DFT-PBEsol predicts that GaAl3N2P2 (space group Pm) has a calculated smallest direct gap of 0.674 eV.

DFT-PBEsol gives BaAlSiH (space group P3m1) a calculated smallest direct gap of 1.208 eV.

DFT-PBE gives CsLuO₈S₂ (space group C2/m, No. 12) (+1.5% biaxial strain in the (100) plane, other dimensions held) a calculated smallest direct gap of 5.510 eV.

r²SCAN+D4 predicts that AlBBaF₂O₃ (space group P-62c, No. 190) (-1.5% biaxial strain in the (0001) plane) has a calculated smallest direct gap of 7.479 eV. In experiments on unstrained AlBBaF2O3 (P-62c), the optical gap is 7.52 eV (UV absorption edge).

DFT-PBE gives ordered KAgSe₀.₅Te₀.₅ (space group P4mm, No. 99) (-1% biaxial strain in the (001) plane) a calculated smallest direct gap of 0.604 eV.

DFT-PBEsol gives Cs3CdBr5 (space group I4/mcm) a calculated smallest direct gap of 3.119 eV.

B3LYP gives cubic perovskite BaHfS₃ a calculated smallest direct gap of 2.403 eV.

DFT (LDA) gives cubic BaF₂ (+0.8% uniaxial strain along [111]) a calculated smallest direct gap of 6.381 eV. Experimentally, unstrained BaF2 (fluorite, Fm-3m) has a smallest direct gap of 11.0 eV (single crystal, Γ15-Γ1 interband transition, above exciton peak, reflection spectra).

DFT-PBE gives ordered MgHf₀.₅Ti₀.₅O₃ (space group I4mm, No. 107) a calculated smallest direct gap of 2.929 eV.

PBE+D3 predicts that a nanosheet of ordered GaSe₀.₅S₀.₅ has a calculated smallest direct gap of 2.157 eV.

DFT (LDA) predicts that gamma-GaSe (-1.5% biaxial strain in the (0001) plane) has a calculated smallest direct gap of 1.118 eV. Measurements on unstrained GaSe (R3m) find a band gap of 2.0 eV.

HSE06@PBE gives ordered Cd₀.₆Zn₀.₄Se₀.₈Te₀.₂ (space group Cm, No. 8) a calculated smallest direct gap of 1.371 eV.

HSE06@PBE gives laurite (RuS₂) (+1.5% biaxial strain in the (001) plane, other dimensions held) a calculated smallest direct gap of 2.096 eV. Experiment gives unstrained RuS2 (Pa-3) a smallest direct gap of 1.85 eV.

optB88-vdW predicts that SnS2 (space group Fd-3m) has a calculated smallest direct gap of 1.121 eV. As measured, SnS2 (P-3m1) has a smallest direct gap of 2.88 eV (optical measurement).

DFT-PBE predicts that a nanosheet of ordered Sn₀.₅Ge₀.₅S₂ (on the lattice of SnGeSe4) has a calculated smallest direct gap of 1.157 eV.

HSE06@PBE gives ordered Ga₀.₇₅Al₀.₂₅N (space group Pm, No. 6) (-2.25% biaxial strain in the (001) plane) a calculated smallest direct gap of 3.661 eV. Measurements on Ga0.75Al0.25N (alloy, P63mc) find a band gap of 3.95 eV (film, 106 nm, 300 K, spectroscopic ellipsometry).

DFT-HSE06 gives trigonal Se (+1.6% biaxial strain in the (10-10) plane, other dimensions held) a calculated smallest direct gap of 1.042 eV. When unstrained Se (P3221) is measured, the smallest direct gap is 1.95 eV (at an unstated temperature).

GW (G0W0 from PBE) gives h-BN (-1.6% uniaxial strain along [11-20]) a calculated smallest direct gap of 5.168 eV. When BN (hexagonal (h-BN), P63/mmc) is measured, the smallest direct gap is 6.45 eV (film, doped, 300 K, photocurrent excitation spectroscopy).

DFT-HSE06 gives monoclinic Ga2S3 (space group Cc) a calculated smallest direct gap of 3.023 eV. Measurements on Ga2S3 (Cc) find a band gap of 3.4 eV.

DFT-PBEsol predicts that CaMg2Sb2 (space group P-3m1) (-1.2% biaxial strain in the (10-10) plane) has a calculated smallest direct gap of 1.299 eV.

DFT (LDA) gives MgO₂ (space group R-3m, No. 166) a calculated smallest direct gap of 2.548 eV. Measurements on MgO2 (Pa-3) find an optical gap of 4.41 eV (nanostructure, UV-Vis absorption).

SCAN gives AlGaInN₃ (space group Cm, No. 8) a calculated smallest direct gap of 1.621 eV.

HSE06@PBE gives ordered Sn₀.₇₅Si₀.₂₅C (space group P-43m, No. 215) (+0.8% biaxial strain in the (001) plane) a calculated smallest direct gap of 2.373 eV.

LAK predicts that ordered In₀.₅Al₀.₅P₀.₅As₀.₅ (space group Pmm2, No. 25) (on the lattice of InGaPAs) has a calculated smallest direct gap of 2.045 eV.